DFT results

AgTaO3 (R-3c, rhombohedral) was studied in r2SCANh, where its calculated band gap equals 3.2 eV.

Within r2SCANh, YPtAs (P63/mmc) is found to have a volume of 20 Å³/atom.

LaGdSb (I4/mmm) was studied in r²SCAN, where its volume equals 32 Å³/atom.

Within r²SCAN, Li5CrBr8 (Cmmm, orthorhombic) (remark: the magnetic order is undecided) is found to have a net moment of 0.2 μB/atom.

Within r2SCAN+U, BiFeO3 (Pmc21) is found to have a volume of 13 Å³/atom. In the lab, BiFeO3 (R3c) shows a volume of 12.40 Å³/atom (10 K, diffraction).

Cs2ZrF6 (Fm-3m, cubic) was studied in r²SCAN, where its volume equals 22 Å³/atom. In experiments on Cs2ZrF6 (P-3m1), the volume is 19.81 Å³/atom (diffraction).

Within r²SCAN, GdRhPb (P-62m) is found to have a shear modulus of 38 GPa and a Young's modulus of 102 GPa.

cubic Sr2Si (Fm-3m, cubic) was studied in HSE06, where its calculated band gap equals 0.8 eV.

Within r2SCANh, ordered K0.5Na0.5TaO3 (Fm-3m, cubic) is found to have a net moment of 0.0 μB/atom.

Na3ScBr6 (P21/c, monoclinic) was studied in HSE06, where its calculated least direct gap equals 4.61 eV.

Within r2SCAN+rVV10, Cs2ZrCl4F2 (C2/m, monoclinic) is found to have a density of 3.43 g/cm³, an energy above competing phases of 38 meV/atom and a cohesive energy of 4.44 eV/atom.

Within r²SCAN, EuIr5 (P6/mmm, hexagonal) is found to have a volume of 17 Å³/atom.

Within r²SCAN, CaAuSb (P63mc) is found to have a volume of 25 Å³/atom. Experiment gives CaAuSb (P63/mmc) a volume of 23.85 Å³/atom (diffraction).

K2CaZrSe4 (P2/c) was studied in r2SCAN+rVV10, where its volume equals 28 Å³/atom.

Within r²SCAN, Pd3Bi (P4/mmm, tetragonal) is found to have a net moment of 0.0 μB/atom.

Within r2SCAN+U, Ca3CdCr8O16 (Pmm2) is found to have a largest atomic moment of 2.41 μB, a magnetisation of 0.00 T and a lead of parallel spins over the best other order of -38 meV per magnetic atom.

NaHgO (P4/nmm) was studied in HSE06, where its calculated least direct gap equals 2.81 eV, its density equals 5.94 g/cm³ and its energy above competing phases equals 82 meV/atom.

Th(SO4)(SeO4) (I-4m2, tetragonal) was studied in r²SCAN, where its bulk modulus equals 90 GPa.

Fe2Ir (I4/mmm, tetragonal) was studied in r²SCAN, where its lead of parallel spins over the best other order equals 61 meV per magnetic atom.

FrRaCrF5 (Pmmm) was studied in r2SCAN+U+rVV10, where its calculated least direct gap equals 0.39 eV.

Within r²SCAN, FeAl3O6 (R3, rhombohedral) is found to have a volume of 9 Å³/atom.

Within r²SCAN, KHg2 (Imma, orthorhombic) is found to have a net moment of 0.0 μB/atom.

HfBe4C3 (P-3m1, trigonal) was studied in r2SCAN+rVV10, where its net moment equals 0.0 μB/atom.

Rb2YBiS4 (P2/c, monoclinic) was studied in r2SCAN+rVV10, where its net moment equals 0.0 μB/atom.